DFT results

zinc-blende ScN (space group F-43m); PET-OMat-S (machine-learned potential); mean atomic volume: 14.7 Å^3/atom; vs measured: ScN (Fm-3m): volume 11.39 Å³/atom (diffraction)
InAl2P2As (space group Imm2, #44); r2SCANh; mean atomic volume: 22.8 Å^3/atom